DFT results

With vdW-DF-C09, we obtain for ordered Mg0.75Zn0.25O [C2/m, No. 12] (biaxial ε∥ = -3.6%, (001) plane) a volume per atom of 9.1 Å3/atom.
Calculations on GaSe [F-43m, No. 216] with DFT-r2SCAN (remark: doubtful: it includes the strain energy of another functional's geometry) yield an E_form of -0.22 eV atom⁻¹. In experiments on GaSe (P-6m2), the formation enthalpy is -159 kJ/mol (298 K).
Calculations on GaBAs2 [R3m, No. 160] (under biaxial strain of +2% in the (10-10) plane, other dimensions fixed) with mBJ yield a theoretical band gap of 0.61 eV.
Calculations on Pt3Fe2Ni5 [P4/mmm, No. 123] (fixed Mn3Fe2Ni5 cell) with DFT-PBE yield a net spin moment of 0.87 Bohr magnetons per atom.
With DFT (LDA), we obtain for Co5PdNi4 [P3m1, No. 156] (remark: doubtful: it includes the strain energy of another functional's geometry) an E_form of 0.06 eV atom⁻¹.
With DFT (LDA), we obtain for rock-salt NaF [Fm-3m] (+2% uniaxial strain along [110]) a volume per atom of 11.5 Å3/atom. As measured, unstrained NaF (Fm-3m) has a volume of 12.49 Å³/atom (341 K, diffraction).
Calculations on CdMg [P-6m2] with DFT-PBE yield a volume per atom of 22.2 Å3/atom. In the lab, CdMg (Pmma) shows a volume of 21.31 Å³/atom (diffraction).
Calculations on Mg6CdZnO8 [P2/m] (+1% biaxial strain in the (010) plane) with DFT-PBEsol yield a strain-induced change in total energy of 1.780 meV per atom and a ⟨σ∥⟩ (tension positive) of 3.267 GPa.